First-principles data

| Crystal | Symmetry | System | Functional | Remark | Result | measured |
|---|---|---|---|---|---|---|
| tetragonal Sc<sub>4</sub>TiO<sub>4</sub> | I4/m | - | MS2 | - | density of states within about 0.2 eV of the Fermi energy 0.604 states/eV per atom | - |
| orthorhombic RbNa<sub>2</sub>H<sub>3</sub> | Immm | [001] axis strained uniaxially by +0.75% | DFT (LDA) | without LO-TO splitting | maximum zone-center phonon frequency (no LO-TO splitting) 918 1/cm | - |
| trigonal Hf<sub>2</sub>SnS<sub>3</sub>Se<sub>3</sub> | P3m1 | - | vdW-DF3-opt2 | - | average volume per atom 24 Å³/atom | - |
| monoclinic KH<sub>2</sub>N | P2<sub>1</sub>/m | - | DFT-PBEsol | - | direction-averaged optical dielectric constant 2.781; direction-averaged n(0) 1.668 | - |
| tetragonal InBN<sub>2</sub> | P-4m2 | [001] axis strained uniaxially by +1.5% | MS2 | - | E<sub>strained</sub> − E<sub>unstrained</sub> 2.373 meV per atom; σ (uniaxial, tension positive) 5.191 GPa | - |
| monoclinic Ti<sub>6</sub>Al<sub>3</sub>C<sub>2</sub>N | Cm | +2.4% biaxial strain parallel to (010) | OFR2 | - | density of states within about 0.4 eV of the Fermi energy 0.468 states/eV per atom; E<sub>strained</sub> − E<sub>unstrained</sub> 15.26 meV per atom; mean in-plane normal stress in the tension-positive convention 7.549 GPa | - |
| hexagonal Ni<sub>3</sub>Au<sub>2</sub>Bi | P-6m2 | - | hybrid DFT (HSE06) | - | density of states within about 0.2 eV of the Fermi energy 0.487 states/eV per atom | - |
| cubic Ba<sub>2</sub>LuPO<sub>6</sub> | Fm-3m | - | DFT (LDA) | - | formation enthalpy -3.3 eV per atom | - |
| orthorhombic ordered Ga<sub>0.25</sub>Sc<sub>0.5</sub>Al<sub>0.25</sub>N | Pmmm | - | DFT (LDA) | doubtful: it includes the strain energy of another functional's geometry | formation enthalpy -1.6 eV per atom | - |
| monoclinic LaHf<sub>2</sub>Cu<sub>3</sub>In<sub>6</sub> | C2/m | - | DFT-PBEsol | - | density of states within about 0.4 eV of the Fermi energy 0.478 states/eV per atom; polycrystalline shear modulus in the Voigt-Reuss-Hill approximation 44.61 GPa; Hill-averaged Young's modulus 114.5 GPa; ν (Hill average) 0.283; aggregate compressional wave velocity V<sub>P</sub> 3.956 km s⁻¹; transverse elastic wave velocity in the polycrystal 2.176 km s⁻¹ | - |
| tetragonal Ra<sub>4</sub>SrO<sub>5</sub> | I4/m | - | DFT-PBEsol | - | lowest q = 0 optical phonon frequency ν<sub>opt</sub> (minus sign if imaginary) -75.55 1/cm; direction-averaged optical dielectric constant 4.380; direction-averaged n(0) 2.093; birefringence (n<sub>e</sub> − n<sub>o</sub>) 0.009 | - |
| tetragonal ordered Cd<sub>0.25</sub>Hg<sub>0.5</sub>Zn<sub>0.25</sub>Te | P-4m2 | -2% biaxial strain parallel to (110) | PBEsol+D3 | doubtful: the gap is so narrow that the bands may be crossed or inverted | calculated E<sub>g</sub> (direct) 0.093 eV | - |
| L12 TiRh<sub>3</sub> | - | [111] axis strained uniaxially by +3% | hybrid DFT (HSE06) | - | lowest q = 0 optical phonon frequency ν<sub>opt</sub> (minus sign if imaginary) 139.8 1/cm | - |
| SrThBr6 | R-3 | - | DFT-PBEsol | without LO-TO splitting | maximum zone-center phonon frequency (no LO-TO splitting) 186 1/cm | - |
| triclinic ordered Ga<sub>2</sub>Te<sub>1.5</sub>Se<sub>1.5</sub> | P1 | 8 GPa | DFT (r2SCAN) | - | static ε<sub>r</sub> 12 | - |
| CuMoO4-III | P-1 | -4.5% biaxial strain in the (010) plane | DFT (r2SCAN) | not the ground state; doubtful: two programs disagree under PBEsol | magnetization M 0.2 μB per atom | - |
| tetragonal MnFe<sub>2</sub>Ni | I4/mmm | +1% biaxial strain parallel to (001) | DFT-PBEsol | doubtful | magnetization M 0.5 μB per atom | - |
| rock-salt burnt lime | - | -1.6% biaxial strain parallel to (111) | DFT (r2SCAN) | - | average volume per atom 13 Å³/atom | unstrained CaO (Fm-3m): volume 13.94 Å³/atom (298 K, diffraction) |
| orthorhombic ordered Ga<sub>0.5</sub>Al<sub>0.5</sub>BN<sub>2</sub> | Amm2 | - | DFT-PBEsol | - | lowest q = 0 optical phonon frequency ν<sub>opt</sub> (minus sign if imaginary) 196.6 1/cm; direction-averaged optical dielectric constant 5.172; direction-averaged n(0) 2.274 | - |
| orthorhombic SrZn | Cmcm | using the SrAl cell parameters | DFT (r2SCAN) | - | density of states within about 0.2 eV of the Fermi energy 0.911 states/eV per atom; average Fermi velocity 4.009 10⁵ m/s; direction-averaged Drude plasma frequency 4.368 eV; directionally averaged resistivity–mean free path product 14.81 10⁻¹⁶ Ω m² | - |
| Y2Sc2GaN5 | Immm | - | hybrid DFT (HSE06) | - | average volume per atom 12 Å³/atom | - |
| monoclinic ordered Mg<sub>0.25</sub>Zn<sub>0.75</sub>S<sub>0.5</sub>Te<sub>0.5</sub> | C2 | [100] axis strained uniaxially by -1.6% | PET-OMat-S (machine-learned potential) | without LO-TO splitting | maximum zone-center phonon frequency (no LO-TO splitting) 335 1/cm | - |
| BaMgCu2 | R-3m | - | PET-OMat-S (machine-learned potential) | - | incompressibility 37 GPa | - |
| K2TeBr3Cl3 | Cm | - | DFT (r2SCAN) | - | average volume per atom 32 Å³/atom | - |
| monoclinic ordered CuGaTe<sub>0.5</sub>Se<sub>1.5</sub> | C2 | - | r²SCANh | doubtful: it includes the strain energy of another functional's geometry | CuGaSe<sub>2</sub>–CuGaTe<sub>2</sub> mixing energy (I-42d endmembers as reference) 14.11 meV per atom | - |
| tetragonal TaNb<sub>2</sub>Mo<sub>2</sub>Rh | I4mm | - | r²SCAN+SOC | - | formation enthalpy -0.3 eV per atom | - |
| tetragonal ordered Ti<sub>0.5</sub>Zr<sub>0.5</sub>Cu | P4mm | - | hybrid DFT (HSE06) | - | formation enthalpy -0.1 eV per atom | - |
| rhombohedral Sr<sub>3</sub>VPO<sub>8</sub> | R3m | - | PBE0 | - | calculated E<sub>g</sub> (direct) 6.501 eV | - |
| tetragonal ordered CaIn<sub>0.5</sub>Ga<sub>0.5</sub>N | P4mm | 6 GPa | DFT (r2SCAN) | - | relative volume change -6.285 % | - |
| tetragonal TiSi<sub>3</sub>C<sub>4</sub> | P-4m2 | - | GFN1-xTB (tight binding) | without LO-TO splitting | maximum zone-center phonon frequency (no LO-TO splitting) 767 1/cm | - |
| tetragonal Au<sub>2</sub>AgIn | P4/mmm | - | SCAN+rVV10 | - | density of states within about 0.2 eV of the Fermi energy 0.255 states/eV per atom; average Fermi velocity 12.52 10⁵ m/s | - |
| Ga2BiSbO8 | Cmmm | - | DFT (r2SCAN) | - | lowest q = 0 optical phonon frequency ν<sub>opt</sub> (minus sign if imaginary) 101.8 1/cm | - |